Computed values

Formula & Space group & System & Theory & Remark & Result & experiment \\
\hline
ZrMoS4 & Pmma & Br substituting for S (next to 2 Mo and 1 Zr), 6.25% Br & LDA & - & N(E) within ~0.4 eV of E$_{F}$ 0.515 states/eV per atom & - \\
Ta$_{3}$Nb$_{3}$C$_{2}$N & P3 & S$_\text{C}$ center (site 2 of 2), 16.7% S & PBE & - & N(E) within ~0.4 eV of E$_{F}$ 0.356 states/eV per atom & - \\
WVS2Te2 & P3m1, trigonal & I atom occupying a Te lattice site (next to 3 V), sublattice concentration 1/8 & LDA & doubtful & N(E) within ~0.4 eV of E$_{F}$ 0.370 states/eV per atom; spin polarization around the Fermi energy -9.97 % & - \\
PtCuAl$_{4}$ & Cmme & - & r2SCAN & - & N(E) within ~0.4 eV of E$_{F}$ 0.375 states/eV per atom & - \\
iron monoxide & Fm$\bar{3}$m & - & PBE & - & N(E) within ~0.4 eV of E$_{F}$ 0.766 states/eV per atom; spin polarization around the Fermi energy -89.20 %; largest single-site spin moment (m$_{max}$) 3.619 Bohr magnetons & ordered moment = 4.03 μB (for Fe, for the composition Fe₀.₉₉O, at 8 K, by neutron diffraction, on a powder) \\
Hf2ZrNbN4 & Cmmm & neutral Nb vacancy, 32-atom cell & PBEsol & - & N(E) within ~0.4 eV of E$_{F}$ 0.295 states/eV per atom & - \\
NaTiO$_{2}$ & R3m & - & r2SCAN+D3(BJ) & - & N(E) within ~0.4 eV of E$_{F}$ 0.482 states/eV per atom & - \\
CaZrCo$_{4}$Si$_{4}$ & C2/m & neutral V$_\text{Si}$ center (site 1 of 2), 30-atom cell & r2SCAN & - & N(E) within ~0.4 eV of E$_{F}$ 0.564 states/eV per atom & - \\
Zr$_{3}$CN$_{2}$ & P$\bar{1}$ & Si$_\text{C}$ center, 1 in 4 & r2SCAN & - & N(E) within ~0.4 eV of E$_{F}$ 0.287 states/eV per atom & - \\
W2C & P-31m & B substituting for C (site 2 of 2), 1 in 9 & PBE & - & N(E) within ~0.4 eV of E$_{F}$ 0.536 states/eV per atom & - \\
TaNbMo$_{2}$Al$_{12}$ & Pmmm & W$_\text{Mo}$ center, 1 in 4 & LAK & doubtful: the cells may differ in a second way, such as a distortion that only some of them made, so their differences needn't come from the stated change & N(E) within ~0.4 eV of E$_{F}$ 0.241 states/eV per atom & - \\
YNi$_{2}$Si$_{2}$ & I4/mmm & - & PBEsol & - & N(E) within ~0.4 eV of E$_{F}$ 0.596 states/eV per atom & - \\
MoAl$_{12}$ & Im$\bar{3}$ & neutral H$_\text{i}$ center, 26-atom cell & PBEsol & - & N(E) within ~0.4 eV of E$_{F}$ 0.305 states/eV per atom & - \\
TiAu2 & I4/mmm & V substituting for Ti, 1 in 9 & r2SCAN & - & N(E) within ~0.4 eV of E$_{F}$ 0.518 states/eV per atom; spin polarization around the Fermi energy 42.06 %; total spin moment per cell 5.612 Bohr magnetons; largest single-site spin moment (m$_{max}$) 2.143 Bohr magnetons & - \\
tungsten mononitride(10$\bar{1}$0) surface & P6$_{3}$mc & 10.0 Å film & PW91 & - & N(E) within ~0.4 eV of E$_{F}$ 0.603 states/eV per atom & - \\
TaSi2C3 & P3m1 & neutral Ta vacancy (site 1 of 2), 48-atom cell & LAK & - & N(E) within ~0.4 eV of E$_{F}$ 0.156 states/eV per atom & - \\